With PBEsol+U, we obtain for orthorhombic K2LiVS4 (Fddd) (-1% (001) biaxial strain) a computed minimum vertical band gap of 1.742 eV.
With GGA-PBE, we obtain for trigonal HfZr2CN2 (P3m1) a c-axis resistivity–mean free path product of 9.919 10⁻¹⁶ Ω m².
Experimentally, NiCO3 (R-3c) has an ordered moment of 1.9 μB (for Ni, at 4.5 K, by neutron diffraction, on a powder). Calculations on NiCO3 (R-3c) (+1% biaxial strain in the (0001) plane, other dimensions held) with GGA-PBE yield a maximum site-projected spin moment of 1.589 μ_B, a strain energy per atom of 1.512 meV per atom and a mean biaxial stress (tension positive) of 3.436 GPa.
Calculations on Au4BN2Cl (P4/mmm) (on the lattice of Ag4BN2Cl) with GGA-PBEsol yield a density of states within about 0.2 eV of the Fermi energy of 0.191 states/eV per atom.
Calculations on rhombohedral ordered Mg0.5Zn0.5O (R-3m) (+2.4% [11-20]/[1-100] shear strain) with rigid-ion Morse (force field) yield a strain energy per atom of 1.798 meV per atom and a σ_shear of 2.585 GPa.
Measurements on LaMn2Si2 (I4/mmm) find a volume of 17.96 Å³/atom (diffraction). With CHGNet 0.3.0 (machine-learned potential), we obtain for LaMn2Si2 (I4/mmm) a mean atomic volume of 17.0 Å3/atom.
With GGA-PBEsol, we obtain for monoclinic Ag3CuNi2Sn2 (Pm) (-2% (001) biaxial strain) a lattice parameter along the a axis of 6.533 Å, a unit cell dimension b of 4.171 Å, a unit-cell edge length c of 8.990 Å, a mass density of 10.06 g/cc, a mean nearest-neighbour (NN) spacing of 2.615 Å and a minimum first-shell distance around Ni of 2.478 Å.
With r²SCAN, we obtain for monoclinic HfVO4 (Pc) a mean atomic volume of 10.5 Å3/atom.
With r²SCAN, we obtain for cubic Sr2VReS6 (Fm-3m) (remark: doubtful: it includes the strain energy of another functional's geometry) a formation energy of -1.12 eV atom⁻¹.
With GGA-PBEsol, we obtain for tetragonal VNbO4 (P-421m) a mean atomic volume of 10.8 Å3/atom.
Calculations on trigonal HfZrS2Se2 (P3m1) (+2.4% (0001) biaxial strain) with GW (G₀W₀@PBE) yield a computed minimum vertical band gap of 1.875 eV.
Calculations on Al4NbRu5 (P4/m) with GGA-PBEsol yield a lattice parameter along the a axis of 6.704 Å, a unit-cell edge length c of 3.039 Å, a mass density of 8.587 g/cc, a mean nearest-neighbour (NN) spacing of 2.595 Å, a minimum first-shell distance around Al of 2.586 Å and a largest Al–ligand distance in the first coordination shell of 2.615 Å.
With GGA-PBEsol, we obtain for rhombohedral SrHfP2 (R-3m) a bulk modulus of 84 GPa.
Calculations on a two-dimensional (2D) nanosheet of ordered Hg0.5Zn0.5Br2 with HSE06@PBE yield a computed Eg of 3.20 eV.
Calculations on a two-dimensional (2D) nanosheet of Al4TeSe2S with LDA (remark: doubtful) yield a conduction band minimum below the vacuum level of 4.21 eV.
With GGA-PBE, we obtain for monoclinic YLuSi2O7 (C2) a conduction-band effective mass of 0.48 m_e.
Calculations on cubic VFeSb (F-43m) (using the NbFeSb cell parameters) with LDA yield a lowest q = 0 optical phonon frequency ν_opt (minus sign if imaginary) of 180.2 1/cm.
When unstrained PbO2 (P42/mnm) is measured, the highest zone-centre phonon is 653 cm⁻¹ (Raman). Calculations on α-PbO2 (Pbcn) (+2% biaxial strain in the (100) plane, other dimensions held) with LDA (remark: doubtful: it relaxed to a cell whose proportions differ from the given one's by over 8%; without LO-TO splitting) yield a maximum zone-center phonon frequency (no LO-TO splitting) of 575 1/cm.
With PBE+D3(BJ), we obtain for tetragonal In2BiF (P4/nmm) (-0.8% (001) biaxial strain) a density of states within about 0.2 eV of the Fermi energy of 0.259 states/eV per atom, a strain energy per atom of 0.889 meV per atom and a mean biaxial stress (tension positive) of -0.564 GPa.
With GGA-PBEsol, we obtain for tetragonal lithium indium oxide (+2.4% (001) biaxial strain) a strain perpendicular to the (001) plane of -3.255 %.
Calculations on YScGaN3 (Imm2) (at 5 GPa) with LDA yield a conduction-band effective mass of 0.33 m_e.
Calculations on orthorhombic Fe2MnPt3Ni2 (Pmmm) with MACE-MPA-0 (machine-learned potential) yield a G_VRH of 89.32 GPa, a Hill Young's modulus EH of 230.6 GPa, a ν_VRH of 0.291, a longitudinal wave speed cL in a polycrystal of 4.760 km s⁻¹, a shear sound speed (polycrystalline) of 2.585 km s⁻¹ and a Debye temperature (elastic) of 360.6 K.
Calculations on orthorhombic ordered Ge0.5Sn0.5O (Pmm2) with rev-vdW-DF2 yield a mean atomic volume of 16.1 Å3/atom.
Calculations on trigonal Rb3B2V3O12 (P31m) with PBE+U yield a formation energy of -2.46 eV atom⁻¹.